Calculated properties

SiSn (Pmma, #51) | PBEsol | volume 26.7 Å³ per atom
Na4HF3 (Pm-3m, #221) | PBEsol | volume 12.6 Å³ per atom
AlSb (F-43m) | PBE+D3 | volume 29.6 Å³ per atom; vs experiment: volume 28.86 Å³/atom (diffraction)
GeSi7 (Fmm2) | GFN1-xTB (tight binding) | volume 22.3 Å³ per atom